Calculated properties

With MACE-MPA-0 (machine-learned potential), we obtain for monoclinic C2MnNb4S4 (P2/m) (+1% uniaxial deformation along [100]) a strain energy of 0.885 meV/atom and a uniaxial stress σ (positive in tension) of 1.878 GPa.

With LDA, we obtain for tetragonal Cd4MgSe2Te3 (I-4m2) (remark: doubtful: it includes the strain energy of another functional's geometry) a formation energy from the elements of -0.6 eV atom⁻¹.

Calculations on monoclinic AlGaInP3 (Cm) ((100) plane strained biaxially by -0.75%) with PBE yield a length of lattice vector a of 13.28 Å, a b-axis length of 3.960 Å, a c of 5.618 Å, a D_calc of 3.777 g/cm3, a mean nearest-neighbor separation of 2.404 Å and a smallest first-neighbour distance of gallium of 2.380 Å.

With r2SCAN+D4, we obtain for cubic Al3BP4 (P-43m) a wavenumber of the lowest-lying optical phonon at the Brillouin zone centre (negative if imaginary) of 166.6 cm^-1 and an ε_∞ (isotropic average) of 8.329.

With WC, we obtain for rock-salt scandium monosulfide ((001) plane strained biaxially by +2%) a wavenumber of the lowest-lying optical phonon at the Brillouin zone centre (negative if imaginary) of 280.9 cm^-1.

When unstrained ZnO (P63mc) is measured, the volume is 11.90 Å³/atom (293 K, diffraction). Calculations on B1 zinc(II) oxide ((001) plane strained biaxially by -1.6%) with rigid-ion Morse (force field) yield a V/N of 9 Å³ per atom.

Calculations on KZnLuH6 (P3m1) with PBEsol yield a D_calc of 5.326 g/cm3, a mean nearest-neighbor separation of 1.896 Å, a length of lattice vector a of 4.989 Å and a mean bond length between the Zn site and its 6 nearest neighbours of 1.797 Å.

In experiments on unstrained CrGe3La (hexagonal, P63/mmc), the saturation moment per atom is 0.25 μB. Calculations on hexagonal CrGe3La (P63/mmc) ((10-10)-plane biaxial strain: +3%, cell clamped out of plane) with PBEsol yield a magnetic moment per atom of 0.3 μ_B/atom.